1. AlInCu2O4 [R-3m], substitutional Pb impurity at the In site, sublattice concentration 1/4: DFT (PBE) calculated widest gap near the Fermi level 0.822 eV, calculated gap between filled and empty levels 0.000 eV
2. CdZn3S4 [P-43m]: HSE06@PBE calculated band gap 2.95 eV; vs observed: Cd0.25Zn0.75S (alloy, P63mc): band gap = 3.2 eV (film, optical absorption)